Simulation summary

r2SCAN predicts that Sr3Al2O6 (space group R-3m) has a volume of 15.4 Å^3/atom.
r2SCAN gives a Zn<sub>2</sub>AgBO<sub>4</sub>(110) slab (space group No. 82) a surface energy σ of 0.97 J/m2.
r2SCAN gives a Ni<sub>7</sub>Nb<sub>6</sub>(10-14) slab (space group No. 166) a surface energy σ of 2.54 J/m2.
r2SCAN gives the (210) surface of Ta5As4 (space group I4/m) a surface energy σ of 1.35 J/m2.
r2SCAN predicts that Pb<sub>2</sub>K<sub>2</sub>O<sub>3</sub> (space group No. 199) has a volume of 21.6 Å^3/atom. As measured, it has a volume of 21.31 Å³/atom (diffraction).
r2SCAN predicts that ZnMg<sub>2</sub>Sc (space group No. 139) has a modulus of elasticity in shear of 37 GPa and an E-modulus of 90 GPa.
r2SCAN gives Zr<sub>2</sub>ScN (space group No. 194) a volume of 18.4 Å^3/atom.
r2SCAN+D4 gives Sb3AsS6 (space group Pmc21) a net spin moment of 0.00 Bohr magnetons per atom.
r2SCAN gives an OsPa(110) slab (space group No. 221) a vacuum work function of 3.16 eV.
r2SCAN predicts that CoSc<sub>2</sub>GeSi (space group No. 12) has a mass density of 5.05 g/cc, a signed distance to the hull of all other phases (positive above) of 3 meV atom⁻¹, a cohesive energy of the solid of 5.09 eV per atom and a N(E<sub>F</sub>) of 0.54 per eV per atom.
r2SCAN+rVV10 gives a BiSn<sub>2</sub>Ga(01-12) slab (space group No. 160) a surface energy σ of 0.64 J/m2.
r2SCAN gives a Pt<sub>5</sub>Ca(11-21) slab (space group No. 191) a vacuum work function of 4.88 eV.
r2SCAN gives a FeBi<sub>31</sub>O<sub>32</sub>Se<sub>16</sub>(111) slab (space group No. 99) (remark: perhaps lowered by a distortion) a surface energy σ of 0.49 J/m2.
r2SCAN predicts that a Bi<sub>2</sub>Ca<sub>2</sub>O<sub>5</sub>(11-1) slab (space group No. 2) (remark: perhaps lowered by a distortion) has a surface energy σ of 0.55 J/m2.
r2SCAN gives Ga<sub>2</sub>SrSe<sub>4</sub> (space group No. 66) a mass density of 4.73 g/cc, a signed distance to the hull of all other phases (positive above) of 6 meV atom⁻¹ and a cohesive energy of the solid of 3.75 eV per atom.
G0W0 with spin-orbit coupling predicts that Ga<sub>2</sub>TeSe<sub>2</sub> (space group No. 9) has a calculated band-gap energy of 1.53 eV.
r2SCAN predicts that a (101)-oriented surface of NdPd₂Ge (space group Pnma) (remark: on (101), S next to Nd and Pd, H to Ge) has a final-state energy for H<sub>2</sub>S dissociation onto adjacent sites (r2SCAN) of -1.93 eV.
r2SCAN predicts that Ce2PdGa7 (space group P4mm) has a volume of 19.8 Å^3/atom.
r2SCAN gives an AuPdHf<sub>4</sub>(001) slab (space group No. 123) a surface energy σ of 1.60 J/m2.
r2SCAN predicts that an isolated Ga solute atom in CuY<sub>2</sub>Ge<sub>3</sub> (space group No. 69) has a Ga solution enthalpy of -0.26 eV, a solution energy of Ga referenced to its chemical potential at saturation of -0.10 eV and a volume change per Ga solute atom of 1.0 Å3.
RPA on RPBE's orbitals, for r2SCAN+rVV10's lowest face predicts that HfBa<sub>2</sub>O<sub>4</sub> (space group No. 139) has a surface formation energy calculated within the random-phase approximation (RPA) of 0.65 J/m2.
RPA, on RPBE's structures gives the (010) surface of MgRhSi (space group Pnma) (sites: 2) a RPA adsorption energy of CO of -1.13 eV.
r2SCAN predicts that C<sub>6</sub>H<sub>9</sub>AsO<sub>6</sub> (space group No. 161) has a B<sub>0</sub> of 7 GPa.
r2SCAN gives the (11-22) surface of NbAu2 (space group P6/mmm) a vacuum work function of 4.74 eV.
r2SCAN+rVV10 gives ZrTe<sub>4</sub> (space group No. 124) a net spin moment of 0.00 Bohr magnetons per atom.
r2SCAN gives InCrO3 (space group R3c) a volume of 11.0 Å^3/atom.
r2SCAN+rVV10 predicts that Zr3Te2S4 (space group P-3m1) has a modulus of elasticity in shear of 22 GPa and an E-modulus of 55 GPa.
r2SCAN predicts that CrGaSe<sub>3</sub> (space group No. 62) has an E<sub>form</sub> of -0.80 eV per atom.
r2SCAN gives rock-salt ZrO (no spin) a volume of 12.0 Å^3/atom. Measurements on ZrO (Fm-3m) find a volume of 12.33 Å³/atom (diffraction).
LDA gives a ZrUC<sub>2</sub>(10-17) slab (space group No. 166) a vacuum work function of 3.20 eV.
r2SCAN+rVV10 predicts that AgCu₂AsTe₄ (space group I-42m) has a B<sub>0</sub> of 56 GPa.
r2SCAN gives V<sub>3</sub>AlO<sub>9</sub> (space group No. 15) an E<sub>form</sub> of -2.66 eV per atom.